Calculated properties

## orthorhombic Ga3N2As (Imm2, orthorhombic)
DFT (r2SCAN) results
volume: 14 Å³/atom

## tetragonal CsAgBr2 (P4/nmm, tetragonal)
r2SCAN+D3(BJ)+SOC results
volume: 35 Å³/atom
experiment: CsAgBr2 (Cmcm): volume = 33.86 Å³/atom (diffraction)

## CaCu2SiAs (I4mm)
TM results
volume: 16 Å³/atom

## tetragonal ordered Ge0.25Si0.75 (P-4m2, tetragonal), at 3 GPa
GFN1-xTB (tight binding) results
volume: 22 Å³/atom

## CaZnGa3 (I-4m2)
WC results
volume: 19 Å³/atom

## trigonal SiS2 (silicon disulfide) (P3_221, trigonal)
DFT (LDA) results
volume: 20 Å³/atom
experiment: SiS2 (I-42d): volume = 21.34 Å³/atom (diffraction)

## Ba2NaIn (Fm-3m)
SCAN+rVV10 results
volume: 41 Å³/atom

## monoclinic ordered In0.75Ga0.25Se0.25S0.75 (Pm, monoclinic), -1% biaxial strain in the (001) plane
DFT-PBEsol results
remark: doubtful: it relaxed to a cell whose proportions differ from the given one's by over 8%
volume: 23 Å³/atom

## RhCdAuZn3 (I4/mmm)
DFT-PBEsol results
volume: 15 Å³/atom

## tetragonal LaAg4Zn2 (I4/mmm, tetragonal)
DFT (r2SCAN) results
volume: 19 Å³/atom

## Ba3BiO (Pm-3m)
DFT-PBEsol results
volume: 31 Å³/atom

## L21 Co2FeAl, -3% biaxial strain in the (001) plane
DFT-PBEsol results
volume: 11 Å³/atom

## tetragonal ordered Ca3Mg0.5Cd1.5In0.5Ga0.5 (I4mm, tetragonal)
N12 results
volume: 27 Å³/atom

## orthorhombic Nb3Ti2Mo (Amm2, orthorhombic)
r2SCAN+D3(BJ) results
volume: 17 Å³/atom

## wurtzite zinc oxide (P6_3mc, hexagonal), +0.5% uniaxial strain along [1-100]
r2SCAN+D3(BJ) results
volume: 12 Å³/atom
experiment: unstrained ZnO (P63mc): volume = 11.90 Å³/atom (298 K, diffraction)

## cubic Cs3TeO4F (P-43m, cubic), -1.5% biaxial strain in the (111) plane
DFT (r2SCAN) results
volume: 26 Å³/atom